monoclinic Mg2Si5N8 [Cc] / DFT (r2SCAN) / atomic volume 11.2 Å³/atom
Hf3PbN [Cmcm] / DFT (r2SCAN) / atomic volume 18.5 Å³/atom
orthorhombic YGaS3 [Cmc21] / r²SCAN+rVV10 / atomic volume 24.1 Å³/atom
10H-SiC [P3m1] / DFT (r2SCAN) / atomic volume 10.3 Å³/atom; vs expt.: volume = 10.34 Å³/atom (diffraction)
orthorhombic Bi24Nb2O41 [P222] / DFT-PBEsol / atomic volume 16.1 Å³/atom
monoclinic Bi2OS2 [C2/m] / r²SCAN+rVV10 / atomic volume 23.3 Å³/atom
Sr2Ag5Cd5 [Pmmm] / DFT (r2SCAN) / atomic volume 23.2 Å³/atom
orthorhombic Cu2HgIn2S5 [C2221] / hybrid DFT (HSE06) / atomic volume 22.4 Å³/atom
wolframite-type ZnWO4 / r²SCANh / atomic volume 10.9 Å³/atom; vs expt.: volume = 11.07 Å³/atom (293 K, diffraction)
tetragonal Zr3Bi [I-4] / DFT (r2SCAN) / atomic volume 24.1 Å³/atom
cubic Pm2O3 [Ia-3] / r²SCAN+rVV10 / atomic volume 16.6 Å³/atom
rhombohedral Th2C [R-3m] / DFT (r2SCAN) / atomic volume 25.1 Å³/atom